First-principles data

According to PET-OMat-S (machine-learned potential), a freestanding sheet of ZrSe3 (zirconium selenide) (+2.4% in-plane biaxial strain) has an energy difference ΔE with respect to the unstrained lattice of 8.737 meV/atom and an average in-plane stress (tensile positive) of 2.143 N/m.
At the HSE06 level, trigonal intermetallic Ni2CuIn2 in P3m1, No. 156 shows a compression modulus of 110 GPa.
According to rigid-ion Morse (force field), SrMg2Ti2O7 in P1 has a mean atomic volume of 11.4 Å^3/atom.
According to LDA, C6H8B2O4 in P-1 (+1.2% biaxial strain in the (010) plane) has a calculated band-gap energy of 3.31 eV.
At the r2SCAN level, orthorhombic ZnMg2Se2Te in Cmc2_1, No. 36 shows a mean atomic volume of 27.2 Å^3/atom.
At the PBEsol level, ST12 Si shows a mean atomic volume of 17.9 Å^3/atom. When Si (Fd-3m) is measured, the volume is 20.02 Å³/atom (diffraction).
According to MACE-MPA-0 (machine-learned potential), tetragonal intermetallic Sc4Au3Cu in P4/mmm, No. 123 (biaxially strained by +1.5% in the (001) plane) has an energy difference ΔE with respect to the unstrained lattice of 3.307 meV/atom and an average in-plane normal stress (+ tensile, − compressive) of 1.866 GPa.
According to r2SCAN, trigonal V3NbAl2N2 (vanadium niobium aluminum nitride) in P3m1, No. 156 (biaxially strained by -1.5% in the (11-20) plane) has a mean atomic volume of 11.9 Å^3/atom.
According to PBEsol, monoclinic intermetallic Pd5In in C2/m, No. 12 has a lowest q = 0 optical phonon frequency ν_opt (minus sign if imaginary) of 94.51 1/cm.
According to rVV10, ScIr2Ga4 in R-3m has a mean density of states in a window of roughly ±0.2 eV centred on EF of 0.486 states/eV per atom.
According to r2SCAN, LiAg2TaSe4 in I-4 (-4.5% uniaxial strain along [100], other dimensions held) (remark: doubtful) has an electron effective mass of 0.77 m₀.
According to r2SCAN, tetragonal SnNiTh2N2As2 in P-4m2, No. 115 has a density of 8.913 g/cc, an average nearest-neighbor distance of 2.503 angstrom, a unit-cell parameter a of 4.047 angstrom, a lattice parameter c of 9.322 angstrom and an average distance from the Ni site to its 8 nearest neighbors of 2.764 angstrom.
At the r2SCAN level, monoclinic Al4Pd2CaSrSi2 in C2, No. 5 shows a d_avg (Al site to first-shell neighbours) of 2.569 angstrom.
At the r2SCAN level, Ni3Au4 in I4/mmm (-2.4% uniaxial strain along [100]) shows a mean density of states in a window of roughly ±0.2 eV centred on EF of 0.731 states/eV per atom, a spin polarisation near the Fermi level of -28.28 % and a largest atomic spin magnetic moment of 0.697 μB.
At the MS0 level, Sr2Bi2S7 in Imma (remark: doubtful: it includes the strain energy of another functional's geometry) shows a ΔHf of -0.75 eV/atom.
At the MACE-MPA-0 (machine-learned potential) level, tetragonal YO2 (yttrium oxide) in P4_2/mnm, No. 136 shows a mean atomic volume of 16.5 Å^3/atom. Experiment gives YO2 (P21/c) a volume of 17.16 Å³/atom (diffraction).
At the r2SCAN level, orthorhombic Au3InSb2 (gold indium antimonide) in Cmcm, No. 63 (+2% uniaxial strain parallel to [100]) shows a reflectivity at 589 nm of 78.01 %, a n at 589 nm of 1.799, an imaginary part of the refractive index at 589 nm of 4.989 and an imaginary part of the refractive index at 193 nm of 1.818.
At the PBEsol level, monoclinic Al4Co4WNbTi2 in Cm, No. 8 shows a mean atomic volume of 13.3 Å^3/atom.
At the PET-OMat-S (machine-learned potential) level, UNiGa5 in P4/mmm (remark: not the ground state) shows a mean atomic volume of 17.5 Å^3/atom. Measurements on it find a volume of 17.32 Å³/atom (diffraction).
According to LDA, tetragonal YOBr in P4/nmm, No. 129 (lattice parameters set to SbOBr values) has an electron effective mass of 0.66 m₀.
At the r2SCAN level, tetragonal W5Si3 shows a unit-cell parameter a of 9.623 angstrom, a lattice parameter c of 4.935 angstrom, a density of 14.58 g/cc, an average nearest-neighbor distance of 2.511 angstrom, a shortest W–X distance (X in the first shell) of 2.467 angstrom and a longest W–neighbour distance in the first coordination sphere of 3.213 angstrom. As measured, it has a = 9.601 Å (tetragonal) and a density of 14.54 g/cm³ (W5Si3 type).
According to HSE06, AgAlS2 in R3m has a calculated Eg^dir of 2.825 eV and a median optical transition energy E_med of 7.134 eV. In experiments on AgAlS2 (I-42d), the band gap is 3.19 eV (single crystal, 300 K, thermoreflectance).
According to HSE06, alpha-Ga2O3 ([11-20]–[1-100] shear strain: +4.5%) has a calculated band-gap energy of 4.49 eV. Measurements on unstrained Ga2O3 (α, corundum, R-3c) find a band gap of 5.1 eV.
At the PBEsol level, TiSiC2 in P63mc shows a lowest q = 0 optical phonon frequency ν_opt (minus sign if imaginary) of 103.2 1/cm.